| formula | space group | case | experiment | theory | result |
|---|---|---|---|---|---|
| alpha-tungsten silicide | - | [110] axis strained uniaxially by -2.4% | - | DFT-PBEsol | lowest q = 0 optical phonon frequency ν_opt (minus sign if imaginary) 253.3 cm-1 |
| PtPd2NiSi4 | Pm | biaxial ε∥ = +2.4%, (100) plane | - | PET-OMat-S (machine-learned potential) | volume per atom 14.8 Å³ per atom |
| BaCaGa4O8 | Imm2 | biaxial ε∥ = +1%, (001) plane | unstrained BaCaGa4O8 (Imm2): volume = 14.01 Å³/atom (293 K, diffraction) | PET-OMAD-S (machine-learned potential) | volume per atom 14.0 Å³ per atom |
| InCuSc2O4 | P-6m2 | - | - | DFT-PBE | lowest q = 0 optical phonon frequency ν_opt (minus sign if imaginary) 40.44 cm-1 |